DFT results

| compound | space group | system | theory | remark | result | expt. |
|---|---|---|---|---|---|---|
| L10 NiMn | P4/mmm | - | PBE | - | volume 12.4 Å³/atom | volume = 11.89 Å³/atom (diffraction) |
| C15 Al2Sc | Fd-3m | P = 9 GPa | PBE | - | volume 16.7 Å³/atom | - |
| monoclinic Al2CuTi3 | P2/m | - | EAM (force field) | - | volume 16.4 Å³/atom | - |
| hcp Mg | P63/mmc | (11-20) in-plane biaxial strain of -3.6% | rSCAN | without LO-TO splitting | highest zone-center phonon 285 cm-1 | unstrained Mg (hcp, P63/mmc): highest zone-centre phonon = 7.23 THz (290 K, Γ3+ mode, from force-constant fit to measured phonon data) |
| hexagonal Pt8SiGe3 | P-6m2 | - | SevenNet-l3i5 (machine-learned potential) | doubtful: it relaxed to a cell whose proportions differ from the given one's by over 8%; without LO-TO splitting | highest zone-center phonon 297 cm-1 | - |
| trigonal NiRh2 | P-3m1 | - | MACE-MPA-0 (machine-learned potential) | - | shear modulus (Hill average) 120.6 GPa; Young's modulus (Hill average) 311.4 GPa; elastic constant C11 434.5 GPa; elastic constant C12 170.0 GPa; elastic constant C13 148.8 GPa; elastic constant C33 434.5 GPa | - |
| rhombohedral Ni17Ho2C3 | R-3m | - | PBE | - | formation energy -0.12 eV/atom | - |
| orthorhombic CrO2 | Pnma | ↑↓↑↓ spin stacking of (010) planes | r2SCAN | doubtful: it includes the strain energy of another functional's geometry | energy relative to the ferromagnetic start 285.0 meV per Cr atom | - |
| Ba2LaTaO6 | R-3 | - | vdW-DF-C09 | - | formation energy -3.52 eV/atom | - |
| Si5C3 | Cm | - | r2SCAN | - | lattice constant a 10.72 Å; lattice constant b 3.222 Å; lattice constant c 5.938 Å; density 2.891 g/cm³; mean distance to the nearest neighbour 1.862 Å; β of the conventional cell 98.99 ° | - |
| hexagonal LiO | - | (0001) in-plane biaxial strain of -0.75% | PBEsol | - | computed smallest direct gap 2.094 eV | unstrained LiO (P63/mmc): optical gap = 3.0 eV (powder, 295 K, UV/Vis diffuse reflectance) |
| monoclinic SnZrS4 | P2/m | P = 1.5 GPa | HSE06 | - | computed smallest direct gap 1.178 eV | - |
| trigonal Ga2TeSe | P3m1 | - | PBE+D3(BJ) | - | volume 27.1 Å³/atom | - |
| GeSi4C | Imm2 | - | LDA | - | volume 16.7 Å³/atom | - |
| CsCl-type InRh | Pm-3m | - | r2SCAN | - | volume 16.6 Å³/atom | volume = 16.32 Å³/atom (diffraction) |
| monoclinic Cu2RhPt | C2/m | - | SevenNet-0 (machine-learned potential) | - | bulk modulus 200 GPa | - |
| tetragonal Ni2Pt | I4/mmm | - | SevenNet-l3i5 (machine-learned potential) | without LO-TO splitting | highest zone-center phonon 239 cm-1 | - |
| hexagonal CuPd2Sb | P-6m2 | - | optB88-vdW | - | density of states within about 0.2 eV of the Fermi level 0.456 states/eV per atom; mean Fermi velocity 6.690 10⁵ m/s | - |
| ZrSi4C5 | R3m | - | HSE06 | - | computed band gap 1.30 eV | - |
| trigonal SnSi2 | P-3m1 | - | PBE | - | shear modulus (Hill average) 41.65 GPa; Young's modulus (Hill average) 102.5 GPa; elastic constant C11 123.2 GPa; elastic constant C12 35.53 GPa; elastic constant C13 28.96 GPa; elastic constant C33 137.9 GPa | - |
| Ag3Sn | Pm-3m | on the lattice of Pt3Sn | PBEsol | - | density of states within about 0.2 eV of the Fermi level 0.271 states/eV per atom; mean Fermi velocity 12.14 10⁵ m/s | - |
| hexagonal ZrMoSe4 | P-6m2 | (0001) in-plane biaxial strain of -2% | GFN1-xTB (tight binding) | doubtful: it relaxed to a cell whose proportions differ from the given one's by over 8% | energy relative to the unstrained cell 8.359 meV/atom; mean in-plane stress, positive in tension -3.156 GPa | - |
| tetragonal HfSiO4 | I41/amd | uniaxially strained by +3.6% along [100] | PBEsol | - | hole mass (harmonic mean over directions) 2.250 m_e | - |
| cubic SrSe | Fm-3m | cell parameters taken from CaSe | GW (G0W0@PBEsol) | - | computed band gap 2.99 eV | unstrained SrSe (NaCl type, Fm-3m): optical gap = 3.73 eV (300 K, absorption edge) |